Calculated properties

orthorhombic Mg<sub>3</sub>S<sub>2</sub>Se (Immm)
functional: DFT-PBEsol
density: 3.267 g/cm³
mean distance to the nearest neighbour: 2.593 Å
lattice constant a: 3.722 Å
lattice constant b: 5.276 Å
lattice constant c: 11.18 Å
mean distance from the Mg site to its 6 nearest neighbours: 2.636 Å

monoclinic TiCoLi<sub>2</sub>O<sub>4</sub> (P2/m)
functional: DFT-PBEsol
lattice constant a: 4.917 Å
lattice constant b: 2.872 Å
lattice constant c: 5.181 Å
density: 4.486 g/cm³
mean distance to the nearest neighbour: 1.979 Å
β of the conventional cell: 110.9 °

Ba2CaHf3O9 (P-3m1)
functional: SevenNet-0 (machine-learned potential)
elastic constant C44: 89.51 GPa
Poisson's ratio (Hill average): 0.271
longitudinal speed of sound in a polycrystal: 6.112 km/s
transverse speed of sound in a polycrystal: 3.426 km/s
elastic Debye temperature: 465.5 K

tetragonal Mn<sub>3</sub>Rb<sub>2</sub>O<sub>7</sub> (P-42<sub>1</sub>m)
functional: DFT-r2SCAN
net moment: 0.8 μB per atom

orthorhombic NbTiO<sub>4</sub> (Cmmm)
functional: DFT-PBEsol
lattice constant a: 6.619 Å
lattice constant b: 6.750 Å
lattice constant c: 2.957 Å
density: 5.148 g/cm³
mean distance to the nearest neighbour: 1.984 Å

tetragonal LuFe<sub>2</sub>Si<sub>2</sub> (I4/mmm)
functional: rev-vdW-DF2
computed band gap: 0.0 eV

trigonal AlInN<sub>2</sub> (P3m1), +2% biaxial strain in the (0001) plane, other dimensions held
functional: DFT (LDA)
lowest optical phonon at the zone centre (negative if imaginary): 151.1 cm⁻¹

MoReS4 (Cm)
functional: optB88-vdW
energy of formation: -0.8 eV per atom

SrHfRu<sub>4</sub>Si<sub>4</sub> (C2/m), (010) in-plane biaxial strain of +1.6%, no out-of-plane cell relaxation
functional: DFT-PBEsol
density of states within about 0.2 eV of the Fermi level: 0.497 states/eV per atom
energy relative to the unstrained cell: 8.803 meV/atom
mean in-plane stress, positive in tension: 5.384 GPa

fcc iridium, at 3 GPa
functional: RPBE
volume: 15 Å³ per atom
experiment: Ir (Fm-3m) at ambient pressure: volume 14.15 Å³/atom (diffraction)

Cu1 O6 Sr2 Te1 (Fm$\bar{3}$m)
functional: DFT-PBEsol
energy of formation: -1.9 eV per atom

WMoSe3Te, sheet
functional: PET-OMat-S (machine-learned potential)
energy of formation: -0.5 eV per atom

rhombohedral Mn<sub>4</sub>ZnFe<sub>3</sub>O<sub>12</sub> (R-3)
functional: PBE+U
net moment: 1.5 μB per atom

TiMoN2 (P4/mmm)
functional: PET-OMAD-S (machine-learned potential)
bulk modulus: 299 GPa

rhombohedral Al<sub>5</sub>InN<sub>6</sub> (R3)
functional: DFT-PBE
density: 4.044 g/cm³
mean distance to the nearest neighbour: 1.923 Å
lattice constant a: 5.545 Å
lattice constant c: 15.44 Å
mean distance from the In site to its 4 nearest neighbours: 2.136 Å

hexagonal Ru<sub>3</sub>Hf<sub>3</sub>As<sub>2</sub>P (P-6), +3% biaxial strain in the (11-20) plane, other dimensions held
functional: DFT-PBEsol
remark: doubtful
energy relative to the unstrained cell: 39.06 meV/atom